crystal & symmetry & case & method & remark & result & experiment \\
\hline
ordered AlP0.5Sb0.5 & P3m1 & uniaxial strain ε = -1% along [11-20] & MS2 & - & calculated band gap 0.81 eV & - \\
ordered W0.5Mo0.5O3 & P4/mmm & - & LDA & doubtful: it includes the strain energy of another functional's geometry & energy of formation -2.32 eV/atom & - \\
In2TeO & Ima2 & at 1 GPa & GGA-PBEsol & - & volume 26.5 Å³/atom & - \\
V2WHf2C5 & R-3m & - & GGA-PBEsol & - & density 11.26 g/cm³; mean distance to the nearest neighbour 2.157 Å; lattice constant a 3.092 Å; lattice constant c 37.55 Å; mean distance from the Hf site to its 6 nearest neighbours 2.247 Å & - \\
Y2HfTiO7 & Cm & - & optB88-vdW & doubtful & hole mass (harmonic mean over directions) 3.696 m_e & - \\
rock-salt sodium iodide & - & - & r²SCAN & - & mean electron mass 0.28 m_e & - \\
cobalt monoaluminide (CoAl) & R-3m & spin polarization neglected & LDA & doubtful: it includes the strain energy of another functional's geometry & energy relative to the ferromagnetic start -10.62 meV per Co atom & - \\
AuCu3-type Sn3Th & - & biaxially strained by -3% in the (001) plane, cell otherwise fixed & GGA-PBEsol & without LO-TO splitting & top optical phonon 162 cm-1 & - \\
ordered In0.4Ga0.6P & R3m & - & GGA-PBEsol & - & volume 22.2 Å³/atom & - \\
SnNi8Mn7 & R-3m & - & GGA-PBE & - & lattice constant a 4.146 Å; lattice constant c 41.13 Å & - \\
h-MgO & P63/mmc & -1.6% biaxial strain in the (11-20) plane & GGA-PBE & without LO-TO splitting & top optical phonon 559 cm-1 & unstrained MgO (rocksalt, Fm-3m): highest zone-centre phonon 396 cm⁻¹ (single crystal, 300 K, infrared spectroscopic ellipsometry) \\
SnNi2Sc2S & R3m & ε_biax = +2% in the (0001) plane & GGA-PBEsol & - & energy relative to the unstrained cell 7.890 meV/atom; mean in-plane stress, positive in tension 3.777 GPa & - \\
PtCo2Si6 & Immm & - & GGA-PBEsol & - & volume 13.5 Å³/atom & - \\
Ni2MnB2O6 & Pnnm & - & PBE+U & - & volume 9.8 Å³/atom & - \\
GaCuRe2 & P4/mmm & - & PET-OMat-S (machine-learned potential) & - & lowest optical phonon at the zone centre (negative if imaginary) 93.36 cm⁻¹ & - \\
Pb3Mg2Se5 & I4/mmm & uniaxial strain ε = +0.8% along [100] & HSE03 & - & calculated band gap 0.96 eV & - \\
BaCdF4 & R-3m & - & PET-MAD-S 1.6 (machine-learned potential) & without LO-TO splitting & top optical phonon 342 cm-1 & - \\
Li18Pb5Si3 & P3m1 & - & PET-OMat-S (machine-learned potential) & without LO-TO splitting & top optical phonon 407 cm-1 & - \\
hafnium(IV) silicate (HfSiO4) & P2 & - & SevenNet-l3i5 (machine-learned potential) & - & energy of formation -3.04 eV/atom & HfSiO4 (I41/amd): formation enthalpy -2050 kJ/mol (powder, 298 K, drop solution calorimetry) \\
nickel tungsten oxide (NiWO4) & P2/c & spin polarization neglected & PBE+U & doubtful: it includes the strain energy of another functional's geometry & energy relative to the ferromagnetic start 2343 meV per Ni atom & - \\
ordered CdSe0.5S0.25Te0.25 & Pmm2 & uniaxial strain ε = -1.5% along [100] & r2SCAN+D3(BJ) & - & calculated band gap 0.74 eV & - \\
MgSrO4 & I422 & - & MACE-MPA-0 (machine-learned potential) & - & lowest optical phonon at the zone centre (negative if imaginary) -96.99 cm⁻¹ & - \\
In2NP & P-6m2 & - & PBE+D3(BJ) & - & mean Fermi velocity 2.263 10⁵ m/s & - \\
FeMn2K3F9 & P6_3/mmc & - & r²SCAN & - & largest spin moment on one atom 4.580 μB & - \\